TM run on hexagonal V2FePt6 (P-62m) (remark: not the ground state) finished: calculated band gap = 0.0 eV
DFT (r2SCAN) run on orthorhombic LaAuCu2 (Cmcm) finished: lattice parameter a = 4.516 Å, length of lattice vector b = 10.31 Å, lattice parameter c = 6.626 Å, calculated density = 9.972 g/cm^3, average nearest-neighbor distance = 2.668 Å, mean Cu–neighbor distance (5 nearest neighbors) = 2.644 Å
HSEsol run on hexagonal NiPdSi (P-62m) finished: calculated band gap = 0.0 eV
BLYP run on orthorhombic TiMo2TaSi4 (Pmm2), neutral vacancy on the Si sublattice (next to 4 Mo, 6 Si, 1 Ta and 1 Ti), 32-atom cell finished: average DOS within approximately ±0.4 eV of the Fermi level = 0.575 states/eV per atom
revTPSS run on tetragonal NbPO5 (P4/nmm), Sn at the Nb position, 1 in 4 (remark: doubtful: it includes the strain energy of another functional's geometry) finished: substitution energy = 6.2 eV
DFT (r2SCAN) run on orthorhombic Ag2Cu3NiSn2 (Pmm2), neutral Ni on the Ag site, 32-atom cell, from the pure elements finished: E_form = -0.3 eV
PET-OMat-S (machine-learned potential) run on rhombohedral Fe7Co (R-3m), neutral vacancy on the Fe sublattice (site 3 of 4), 32-atom cell, Co-rich finished: E_form = 1.9 eV
r2SCAN+D3(BJ) run on orthorhombic KAs (P212121) finished: volume = 30 A^3/atom [experimental value: volume = 34.11 Å³/atom (diffraction)]
hybrid DFT (HSE06) run on orthorhombic Sc5As2Se2 (Cmce), Lu at the Sc position (next to 4 As and 2 Se), 1 in 20 finished: average DOS within approximately ±0.4 eV of the Fermi level = 0.569 states/eV per atom
hybrid DFT (HSE06) run on Sr4Ag (Fdd2) (remark: doubtful: it includes the strain energy of another functional's geometry) finished: formation energy per atom = -0.1 eV per atom
DFT (PBEsol) run on Au3Cu, (0001)-oriented film, about 12 Å thick ({0001} on the underlying hexagonal axes), with Zn for the outermost Au (remark: doubtful) finished: average DOS within approximately ±0.2 eV of the Fermi level = 0.348 states/eV per atom
hybrid DFT (HSE06) run on (110) InP surface, 14.5 Å film finished: average nearest-neighbor distance = 2.536 Å, slab thickness between the outermost nuclei = 12.95 Å, shortest interatomic contact = 2.510 Å
r2SCAN+D3(BJ) run on triclinic PtS4F (P-1), O at the F position, 1 in 4 (remark: doubtful) finished: total spin magnetic moment of the cell = 0.333 μ_B, max. atomic spin moment m_s = 0.053 μ_B
BEEF-vdW run on tetragonal Ag4TeS5 (I4/m) finished: average DOS within approximately ±0.4 eV of the Fermi level = 0.481 states/eV per atom
PBEsol+DMFT run on WMn2Pt9 (P4/mmm), neutral Mn vacancy, 24-atom cell finished: maximum long-time d-shell magnetic moment in the paramagnetic phase = 4.185 μ_B, maximum short-time (τ = 0) d-shell moment = 4.264 μ_B
hybrid DFT (HSE06) run on (11-20) trigonal TaWMo2C4 surface (P3m1), 4.4 Å film finished: average DOS within approximately ±0.2 eV of the Fermi level = 0.360 states/eV per atom